In experiments on bulk ReSSe (alloy, P-1), the optical gap is 1.39 eV (exciton peak in optical absorption). At the PBE+D3(BJ) level, a two-dimensional crystal of ReSSe (P-3m1, No. 164) (3 layers) shows a calculated band gap of 0.0 eV.